Simulation summary

| Crystal | Space group | experiment | Functional | Average volume per atom [Å3/atom] |
|---|---|---|---|---|
| BaTi(BO3)2 | P63/m | BaTi(BO3)2 (R-3): volume = 11.92 Å³/atom (diffraction) | r2SCAN+rVV10 | 11.9 |
| chalcopyrite-type NaPN$_2$ | - | volume = 10.78 Å³/atom (diffraction) | HSE06 hybrid DFT | 10.7 |
| LiAlSiS$_4$ | I$\bar{4}$, tetragonal | - | HSE06 hybrid DFT | 21.4 |
| FeNiAl2 | Fm-3m | - | r2SCAN meta-GGA | 11.8 |
| RbLiSiN2 | Cccm | - | HSE06 hybrid DFT | 14.2 |
| Rb$_2$HfBr$_6$ | P6$_3$mc, hexagonal | - | r2SCAN+rVV10 | 32.6 |
| ordered Fe$_3$Ge$_{0.5}$Si$_{0.5}$ | P4/mmm, tetragonal | - | r2SCAN meta-GGA | 11.0 |
| KFeAs$_2$ | P2$_1$/m, monoclinic | - | r2SCAN meta-GGA | 24.3 |
| PdCuSn | Pnma, orthorhombic | - | r2SCAN meta-GGA | 16.1 |
| Li$_2$ScInBr$_6$ | P2$_1$, monoclinic | - | r2SCAN+rVV10 | 27.5 |
| PNH$_3$Cl$_3$ | Pmn2$_1$, orthorhombic | - | r2SCAN+D4 | 18.1 |
| LiIrP | P4/nmm, tetragonal | - | r2SCAN meta-GGA | 15.1 |
| ordered Rb$_{0.2}$K$_{0.8}$Cl | Pmmm, orthorhombic | - | r2SCAN+rVV10 | 33.2 |
| Li12Sr4La | P-6m2 | - | r2SCAN meta-GGA | 30.8 |
| ScOs$_3$B$_4$ | Pmmn, orthorhombic | ScOs3B4 (Cmcm): volume = 10.68 Å³/atom (diffraction) | r2SCAN meta-GGA | 10.7 |
| Cs3TaTe4 | I-43m | - | r2SCAN meta-GGA | 49.2 |